As measured, Ni3Sn (P63/mmc) has a volume of 12.89 Å³/atom (diffraction). Calculations on Ni3Sn in P63/mmc with PBEsol yield a volume of 12.4 Å³ per atom.
With r2SCAN+SOC, we obtain for a Hf_i (q = 0) center in HfZrTi2Si8 in Cm (supercell size: 24 atoms) (remark: doubtful: a label or description may not fit the structure that was computed) a density of states within about 0.4 eV of the Fermi level of 0.412 states/eV per atom.
With vdW-DF-C09, we obtain for a Li_i (q = 0) center in ScCu2GaO4 in P-3m1 (supercell size: 32 atoms) a calculated widest gap near the Fermi level of 0.927 eV and a calculated gap between filled and empty levels of 0.000 eV.
Calculations on the (001) surface of LaNbO4 in I41/a (8.8 Å film) with PBEsol yield an ionization potential of 6.70 eV.
Experiment gives AlN (P63mc) a formation enthalpy of -1.65 eV/atom (298 K, Kubaschewski thermochemical tables). Calculations on wurtzite AlN in P63mc with vdW-DF-cx (remark: doubtful: it includes the strain energy of another functional's geometry) yield a formation energy of -1.68 eV per atom.
Calculations on an O_i (q = 0) center in MnB2 in P6/mmm (supercell size: 24 atoms) with PBEsol (remark: doubtful) yield a largest spin moment on one atom of 2.364 μB.
With SevenNet-l3i5 (machine-learned potential), we obtain for the ZrNiSi2(100) surface in Pmn21 (5.8 Å thick film) a surface energy of 1.32 J/m².
With PBE, we obtain for the TaW(100) surface in Cmmm (11.2 Å thick film) (remark: doubtful: it includes the strain energy of another functional's geometry) a surface energy of 3.49 J/m².
With PBE, we obtain for the orthorhombic Mo2NiB2(010) surface (9.0 Å thick film) (remark: doubtful: it includes the strain energy of another functional's geometry) a surface energy of 2.97 J/m².
Experimentally, TaP (I41md) has a band gap of 0 eV (metallic, no gap). With r2SCAN, we obtain for TaP in Fm-3m a calculated band gap of 0.00 eV.
With HSE06@PBE, we obtain for the Te5Se(100) surface in P2 (5.8 Å thick film) a calculated smallest direct gap of 1.282 eV.
Calculations on the AgAs2(001) surface in Pnnm (4.5 Å thick film) with PBEsol yield a work function of 4.21 eV.
Calculations on CuCdHfSnO6 in R3 with r2SCAN+rVV10 (remark: doubtful: it includes the strain energy of another functional's geometry) yield an energy of mixing from CuCdSn2O6 and CuCdHf2O6 in the R3 structure of 15.01 meV/atom.
With MACE-MPA-0 (machine-learned potential), we obtain for the (100) surface of TaNbP2 in Imm2 (6.6 Å film) a surface energy of 2.10 J/m².
With PBEsol, we obtain for a V_Hf (q = 0) center in HfPdSi in Pnma (24-site supercell, all Δμ = 0 relative to the elemental phases) (remark: doubtful: it includes the strain energy of another functional's geometry) a formation energy of 4.46 eV.
Calculations on Ge2SiC in R3m with revPBE yield a density of states within about 0.4 eV of the Fermi level of 0.136 states/eV per atom.
With MACE-MPA-0 (machine-learned potential), we obtain for Co3NiPtCu3Al8 in Pmm2 a volume of 12.5 Å³ per atom.
Calculations on W2MoSi4Ge2 in C2 with PBE yield a lowest optical phonon at the zone centre (negative if imaginary) of 130.2 cm⁻¹.
Calculations on In6Ga6P9Sb2As in Pm with HSEsol yield a calculated band gap of 0.83 eV.
Calculations on a sheet of ScSbSe2Te in R3m (3 layers) with PBE+D3(BJ) (remark: doubtful) yield a work function of 5.55 eV.
With LDA, we obtain for the Fe(001) surface in Im-3m (13.8 Å thick film) a mean distance to the nearest neighbour of 2.357 Å, a distance between the film's outermost nuclei of 12.23 Å and a shortest distance between two atoms of 2.340 Å.
With PBE+D3(BJ), we obtain for CsKBr2 in P-3m1 a calculated band gap of 4.41 eV.
Calculations on the orthorhombic TiNiSi(100) surface in Pnma (12.3 Å thick film) with PBE+rVV10L yield a work function of 4.77 eV.
Calculations on a V_N (q = 0) center (site 1 of 3) in HfZr3CN3 in R3m (supercell size: 32 atoms) with PBE yield a density of states within about 0.4 eV of the Fermi level of 0.269 states/eV per atom.